First-principles data

At the PET-OMat-S (machine-learned potential) level, FeNiB (Ima2, No. 46) (uniaxial strain ε = +1.2% along [010]) shows a volume per atom of 9.0 Å^3/atom.

At the GGA-PBE level, W3Ag (P2/m, No. 10) shows a volume per atom of 16.4 Å^3/atom.

At the SevenNet-0 (machine-learned potential) level, Cr4C3N (Pm-3m, No. 221) (remark: not the ground state) shows a volume per atom of 8.6 Å^3/atom.

At the Stillinger-Weber (force field) level, Hg8S5Se3 (P3m1, No. 156) (uniaxial strain ε = -0.8% along [0001]) shows a volume per atom of 26.1 Å^3/atom.

At the GFN1-xTB (tight binding) level, InGa2BN4 (Cm, No. 8) (20 GPa) shows a volume per atom of 10.4 Å^3/atom.

According to GGA-PBE, α-magnesium (1.5 GPa) has a volume per atom of 22.1 Å^3/atom. Experimentally, Mg (P63/mmc) at ambient pressure has a volume of 23.79 Å³/atom (diffraction).

According to PET-OMat-S (machine-learned potential), TaSiC2 (P3m1) has a volume per atom of 12.0 Å^3/atom.

According to WC, Ba3Ti2ZrO9 (Cmmm, No. 65) has a volume per atom of 13.3 Å^3/atom.

According to SevenNet-l3i5 (machine-learned potential), TiTaRu2 (P4/mmm) (-1% uniaxial strain along [001]) has a volume per atom of 15.3 Å^3/atom.

According to PBE+U, Sr3LaCoO6 (R-3c) has a volume per atom of 14.7 Å^3/atom.

According to SevenNet-0+D3(BJ) (machine-learned potential), InS (indium monosulfide) (R3m, No. 160) has a volume per atom of 26.0 Å^3/atom. As measured, InS (Pnnm) has a volume of 23.29 Å³/atom (diffraction).

At the PET-OMat-S (machine-learned potential) level, Ti4HCl (P2/m, No. 10) shows a volume per atom of 14.3 Å^3/atom.

According to GGA-PBE, PdCoSi4 (R-3m, No. 166) (16 GPa) has a volume per atom of 13.3 Å^3/atom.

At the r²SCAN level, fluorite-type lutetium dihydride (Fm-3m, No. 225) (-2% isotropic strain within the (001) plane) shows a volume per atom of 10.2 Å^3/atom. When unstrained LuH2 (Fm-3m) is measured, the volume is 10.62 Å³/atom (diffraction).

At the r²SCAN level, AlTaO4 (aluminum tantalate) (Cmc2_1, No. 36) shows a volume per atom of 11.9 Å^3/atom. Measurements on AlTaO4 (C2/m) find a volume of 11.73 Å³/atom (diffraction).

At the r2SCAN+SOC level, orthorhombic zinc germanium nitride shows a volume per atom of 11.3 Å^3/atom. Experimentally, ZnGeN2 (Pna21) has a volume of 11.40 Å³/atom (diffraction).

According to SevenNet-0 (machine-learned potential), Ta4NiAl11 (C222) (-1% biaxial strain in the (001) plane) has a volume per atom of 15.5 Å^3/atom.

At the GGA-PBE level, Hf2Zr3SiCN3 (Imm2) shows a volume per atom of 13.7 Å^3/atom.

According to GGA-PBEsol, PbSi3C4 (Amm2) (Pm order) has a volume per atom of 12.1 Å^3/atom.

At the PET-MAD-S 1.6 (machine-learned potential) level, AlIn2GaAs2P2 (Pmm2) shows a volume per atom of 24.2 Å^3/atom.

At the GGA-PBE level, γ-CuI (F-43m) shows a volume per atom of 28.1 Å^3/atom. As measured, it has a volume of 29.08 Å³/atom (diffraction).

According to SevenNet-0 (machine-learned potential), NaPb2Se6I (Fm-3m, No. 225) has a volume per atom of 29.2 Å^3/atom.

According to PET-MAD-S 1.6 (machine-learned potential), Ti2Al3C4 (P63/mmc) (+1% biaxial strain in the (11-20) plane) has a volume per atom of 10.9 Å^3/atom.

At the GGA-PBEsol level, Li4GeO4 (lithium orthogermanate) (P-1, No. 2) (+1% isotropic strain within the (001) plane) shows a volume per atom of 9.9 Å^3/atom. Experiment gives unstrained Li4GeO4 (Cmcm) a volume of 9.60 Å³/atom (diffraction).

According to GGA-PBE, TiSi2 (titanium disilicide) (Fm-3m, No. 225) has a volume per atom of 17.8 Å^3/atom. Experimentally, TiSi2 (Fddd) has a volume of 14.14 Å³/atom (diffraction).

According to GGA-PBEsol, Sr2Hg4CdAl (R-3m) has a volume per atom of 24.5 Å^3/atom.

According to GGA-PBEsol, Zr2Rh (I4/mcm) (-0.75% biaxial strain in the (001) plane) has a volume per atom of 19.1 Å^3/atom.

At the PBE+D3(BJ) level, NbTiS4 (P-6m2, No. 187) shows a volume per atom of 18.5 Å^3/atom.

At the rVV10 level, Ge2TeSe (Pmc21) shows a volume per atom of 27.7 Å^3/atom.

At the vdW-DF-cx level, PbTiSb2 (R3m, No. 160) (uniaxial strain ε = -1.2% along [0001]) shows a volume per atom of 35.7 Å^3/atom.

At the LDA level, In3GaTe2Se2 (Cm, No. 8) (uniaxial strain ε = -1.5% along [100]) shows a volume per atom of 30.1 Å^3/atom.

At the PBEsol+D3(BJ) level, wurtzite ZnS (P63mc) (-3.6% uniaxial strain along [11-20]) shows a volume per atom of 18.8 Å^3/atom. Measurements on unstrained ZnS (P63mc) find a volume of 19.81 Å³/atom (diffraction).